Computed values

SbGaSe<sub>2</sub>Te (Cm, #8), two-dimensional crystal, 1-layer-thick film
functional: rev-vdW-DF2
theoretical bandgap: 0.00 eV

YCd<sub>4</sub>SbS<sub>4</sub> (P4/mmm, #123)
functional: MACE-MPA-0 (machine-learned potential)
shear modulus (VRH average): 19.04 GPa
aggregate Young's modulus Y (VRH): 50.09 GPa
C11: 93.99 GPa
C12: 38.61 GPa
C13: 19.62 GPa
C33: 71.97 GPa

WMo3Se8 (Pmm2), neutral W-on-Mo antisite (site 1 of 3), 24-atom cell
functional: PBE+D3(BJ)
average outward displacement of the defect's nearest neighbors: 0.003 Å
displacement d<sub>max</sub> of the most displaced host atom: 0.005 Å

2H-WSe<sub>2</sub>, (0001) biaxial strain, ε<sub>∥</sub> = +1%
functional: PBE+D3(BJ)
a-axis length: 3.310 Å
lattice constant c: 12.73 Å
lab value: unstrained WSe2 (hexagonal, P63/mmc): a = 3.29, c = 12.95 Å

CoCuAl (P3m1, #156), (11-20) surface plane, 4.0 Å thick layer
functional: PBE
magnetic moment per atom: 0.48 μB per atom

MgAl<sub>2</sub>Si<sub>2</sub> (P-3m1, #164), (11-20) surface plane, 4.1 Å thick layer
functional: PBEsol
average nearest-neighbour interatomic distance: 2.532 Å
film thickness (nucleus to nucleus): 2.457 Å
minimum interatomic distance: 2.484 Å

CsI<sub>3</sub> (Pnma, #62), (010) surface plane, 10.2 Å thick layer
functional: HSE06
theoretical E<sub>g</sub> (direct): 2.689 eV
lab value: bulk CsI3 (Pnma): band gap 1.79 eV (single crystal)

rhombohedral CrCl<sub>3</sub>, neutral v<sub>Cr</sub>, 32-atom simulation cell
functional: rev-vdW-DF2
total magnetic moment per cell: 18 Bohr magnetons
maximum spin magnetic moment on a single atom: 2.813 Bohr magnetons

CdZn7S8 (P3m1)
functional: r2SCAN
a-axis length: 3.844 Å
lattice constant c: 25.31 Å

MgTiAgTl, (110)-oriented slab, thickness of about 10 Å, with substitution of the outermost Tl by Ga
functional: PBE
remark: doubtful
total density of states (TDOS) at E<sub>F</sub>: 0.780 states/eV per atom

Mg<sub>2</sub>ZnO<sub>3</sub> (P2/m, #10), Li<sub>Zn</sub>, 1 in every 8 substituted
functional: r2SCAN+rVV10
remark: doubtful: it includes the strain energy of another functional's geometry
substitution energy E<sub>sub</sub>: 0.36 eV

O3-NaRhO2 (R-3m)
functional: PBEsol
volume: 10.7 Å3/atom
lab value: volume 10.75 Å³/atom (diffraction)

Pt<sub>2</sub>S<sub>2</sub>SeTe (P3m1, #156)
functional: LDA
electronic DOS in a window of about ±0.4 eV centered on the Fermi energy: 0.273 states/eV per atom

YTaO<sub>4</sub> (C2/m, #12)
functional: PBEsol
D<sub>calc</sub>: 6.114 g/cm^3
average nearest-neighbour interatomic distance: 1.971 Å
a-axis length: 13.45 Å
unit cell dimension b: 3.964 Å
lattice constant c: 7.093 Å
conventional unit-cell parameter β: 106.5 °
lab value: YTaO4 (phase not stated): density 7.5 g/cm³ (Nb-activated phosphor)

rutile HfO<sub>2</sub>, (001) surface plane, 4.8 Å thick layer
functional: HSEsol
theoretical bandgap: 3.96 eV
lab value: bulk HfO2 (phase not stated): band gap 5.65 eV (300 K)

SnSi<sub>7</sub> (Cmm2, #35), (010) surface plane, 4.8 Å film with H-terminated surfaces
functional: PET-MAD-S 1.6 (machine-learned potential)
E<sub>surf</sub> with the bulk solid and H<sub>2</sub> molecules as reference states: 0.450 J m-2

Au<sub>2</sub>PbP<sub>2</sub> (Cmcm, #63), (110) surface plane, 12.7 Å thick layer
functional: LDA
remark: doubtful: it includes the strain energy of another functional's geometry
E<sub>surf</sub>: 0.72 J m-2

BiSbSTe<sub>2</sub> (R3m, #160), two-dimensional crystal, layer count 2
functional: PBEsol+D3
remark: doubtful
VBM depth below vacuum: 4.91 eV

Cu<sub>3</sub>TaSeS<sub>3</sub> (R3m, #160)
functional: PBE
orientationally averaged effective hole mass (harmonic average): 0.781 m_e
shear modulus (VRH average): 23.97 GPa
aggregate Young's modulus Y (VRH): 59.29 GPa
ω<sub>max</sub>(Γ) of the simulation cell: 404.6 cm^-1
energy of mixing ΔE<sub>mix</sub> (reference states: Cu<sub>3</sub>TaS<sub>4</sub> and Cu<sub>3</sub>TaSe<sub>4</sub>, both in space group P-43m): -2.427 meV/atom
Hill-averaged Poisson ratio: 0.237

TiMoCo (Ima2, #46), (010) surface plane, 5.8 Å thick layer
functional: PBEsol
E<sub>surf</sub>: 2.95 J m-2

Cu2CdSnO4 (C2/m), (010) surface, 8.1 Å film
functional: PBEsol
work function Φ: 4.79 eV

MgTiO<sub>3</sub>, neutral v<sub>O</sub> in a sheet, 30-atom simulation cell
functional: PBEsol
remark: doubtful
VBM depth below vacuum: 3.15 eV

HfNbC<sub>2</sub> (P4/mmm, #123), (110) surface plane, 6.9 Å thick layer
functional: PBE
electronic DOS in a window of about ±0.2 eV centered on the Fermi energy: 0.269 states/eV per atom

Li<sub>5</sub>Al<sub>4</sub> (P-3m1, #164), (10-10) surface plane, 7.7 Å thick layer
functional: PBE+D3(BJ)
electronic DOS in a window of about ±0.2 eV centered on the Fermi energy: 0.345 states/eV per atom